First-principles data

Mn2IrCo2PdGa2 (P-4m2) was studied in DFT (r2SCAN), where its density of states N(E) averaged over approximately E_F ± 0.4 eV equals 0.415 states/eV per atom, its spin polarisation near the Fermi level equals 13.60 % and its largest atomic spin magnetic moment equals 3.568 μ_B.
Experimentally, unstrained Zn2In2S5 (IIIa, R3m) has a band gap of 2.5 eV (300 K, direct, E perpendicular to c, reflection). Zn2In2S5 (R3m) (-2.25% (11-20) biaxial strain) was studied in DFT (LDA), where its theoretical E_g equals 0.21 eV.
In experiments on C5H4N2O2 (P21/m), a = 6.008, b = 6.352, c = 7.483 Å (single crystal, 293 K, single-crystal X-ray diffraction, on the paper's own axes). Within HSE06+D3, C5H4N2O2 (P21/m) (-3% uniaxial deformation along [010]) is found to have a cell parameter a of 5.985 Å, a lattice constant b of 6.024 Å, a unit-cell parameter c of 7.432 Å, a calculated density of 1.659 g/cc, an average nearest-neighbor distance of 1.153 Å and a d_min(N–first shell) of 1.322 Å.
Within DFT (r2SCAN), a nanosheet of TiSSe (remark: without LO-TO splitting) is found to have a top zone-centre optical mode of 369 cm^-1.
HfTiVTa2C5 (Pm) (+2.4% biaxial strain in the (001) plane, other dimensions held) was studied in TM, where its theoretical E_g equals 0.00 eV.
Within DFT (PBEsol), Ga5PAs2Sb2 (I-4m2) is found to have a wavenumber of the lowest-lying optical phonon at the Brillouin zone centre (negative if imaginary) of 49.07 cm^-1.
Pb5Te2I6 (C2/m) was studied in DFT (LDA) (remark: doubtful: it includes the strain energy of another functional's geometry), where its heat of formation equals -0.69 eV/atom.
ZnSnP14 (Pnma) was studied in hybrid DFT (HSE06), where its cell parameter a equals 12.99 Å, its lattice constant b equals 9.793 Å, its unit-cell parameter c equals 10.69 Å, its calculated density equals 3.017 g/cc, its average nearest-neighbor distance equals 2.237 Å and its d_min(Zn–first shell) equals 2.439 Å.
Within hybrid DFT (HSE06), Hf4CAs (I41md) (remark: doubtful: it includes the strain energy of another functional's geometry) is found to have a heat of formation of -0.60 eV/atom.
ZrPdNi2Si4 (Pm) was studied in DFT (PBEsol), where its calculated density equals 6.455 g/cc, its average nearest-neighbor distance equals 2.356 Å, its cell parameter a equals 5.147 Å, its lattice constant b equals 3.644 Å, its unit-cell parameter c equals 6.024 Å and its interaxial angle β in the conventional cell equals 103.3 deg.
SnZnSe2 (P3m1) was studied in mBEEF (remark: doubtful: it includes the strain energy of another functional's geometry), where its heat of formation equals -0.41 eV/atom.
Within DFT (PBEsol), V6C3O (R3) is found to have a heat of formation of -0.83 eV/atom.
Within DFT (r2SCAN), Sc2NiInO6 (R3) is found to have a volume per atom of 11.4 Å³/atom.
Within DFT (r2SCAN), Mo3Co2Cu3 (R32) (on the lattice of Mo3Ir2Cu3) is found to have a magnetic moment per atom of 0.28 μB/atom.
Experimentally, C3H20Cl2N2O5Pt (P-1) has a = 6.197, b = 8.163, c = 12.978 Å (single crystal, 150 K, single-crystal X-ray diffraction, on the paper's own axes). Within r2SCAN+D3(BJ), C3H20Cl2N2O5Pt (P-1) is found to have a cell parameter a of 6.302 Å, a unit-cell parameter c of 13.11 Å, a calculated density of 2.440 g/cc, an average nearest-neighbor distance of 1.136 Å, a d_min(Pt–first shell) of 2.002 Å and a longest Pt–X distance (X = first-shell neighbor) of 2.590 Å.
Mg2ZnCdO4 (P-1) was studied in SevenNet-0 (machine-learned potential), where its heat of formation equals -1.92 eV/atom.
Within DFT (r2SCAN), SrMg4O5 (C2/m) (+3% (001) biaxial strain) is found to have a cell parameter a of 10.42 Å, a lattice constant b of 3.147 Å, a unit-cell parameter c of 7.907 Å, a calculated density of 3.847 g/cc, an average nearest-neighbor distance of 2.095 Å and a d_min(Sr–first shell) of 2.443 Å.
Within hybrid DFT (HSE06), RaCaScBiO6 (F-43m) is found to have a calculated density of 7.124 g/cc, an average nearest-neighbor distance of 2.246 Å, a cell parameter a of 8.312 Å and an average nearest-neighbor distance at the 6-coordinate Bi site of 2.070 Å.
Within DFT (PBEsol), TaZnCd2In3 (C2/m) is found to have a volume per atom of 21.2 Å³/atom.
L12 Ni3Sn (Pm-3m) (-1% biaxial strain in the (001) plane) was studied in DFT (r2SCAN), where its calculated density equals 9.824 g/cc, its average nearest-neighbor distance equals 2.584 Å, its d_min(Ni–first shell) equals 2.584 Å, its longest Ni–X distance (X = first-shell neighbor) equals 2.611 Å and its out-of-plane strain normal to (001) equals 1.067 %.
Al2Ga3N3As2 (C2) (-1.5% (001) biaxial strain) was studied in DFT (r2SCAN), where its volume per atom equals 14.5 Å³/atom.
Hf2ZrSiO8 (P-42m) was studied in GAM, where its theoretical E_g equals 3.70 eV.
Within HSE06+D3(BJ), CdAsI (P21/m) (-1.5% biaxial strain in the (001) plane) is found to have a theoretical E_g of 0.00 eV.
CaAg2AlSe4 (I222) was studied in PET-OMat-S (machine-learned potential), where its compression modulus equals 45 GPa.
Within DFT (PBEsol), Ni5AgP (P4/mmm) is found to have a R at 589 nm of 59.88 %, a real refractive index (589 nm) of 2.361, an optical extinction coefficient at a wavelength of 589 nm of 3.499, a real refractive index (193 nm) of 1.560 and an optical extinction coefficient at a wavelength of 193 nm of 1.744.
In the lab, Mg2TiO4 (Fd-3m) shows a formation enthalpy of -2164 kJ/mol (298 K). Within rSCAN, tetragonal magnesium orthotitanate (remark: doubtful: it includes the strain energy of another functional's geometry) is found to have a heat of formation of -3.22 eV/atom.
Within v2-sregTM, HfCuCd (P-62m) is found to have a density of states N(E) averaged over approximately E_F ± 0.2 eV of 0.700 states/eV per atom.
BaZn2Bi2 (I4/mmm) (ε = +1.5% along [110], all other strain components zero) was studied in DFT (r2SCAN), where its average nearest-neighbor distance equals 2.921 Å, its d_min(Bi–first shell) equals 2.981 Å and its longest Bi–X distance (X = first-shell neighbor) equals 2.981 Å.
Within optB88-vdW, TaAgCu (P4/nmm) (remark: doubtful: it includes the strain energy of another functional's geometry) is found to have a heat of formation of 0.06 eV/atom.
Within DFT (PBEsol), Ag2CoNiAl4 (P4mm) is found to have a heat of formation of -0.35 eV/atom.
When unstrained In0.5Ga0.5P (phase not stated) is measured, the band gap is 1.8 eV. ordered In0.5Ga0.5P (P3m1) (+3% (0001) biaxial strain) was studied in r2SCANh, where its theoretical E_g equals 1.05 eV.
Within HSE12s, ordered Au3In0.5Al0.5 (P4/mmm) is found to have a theoretical E_g of 0.00 eV.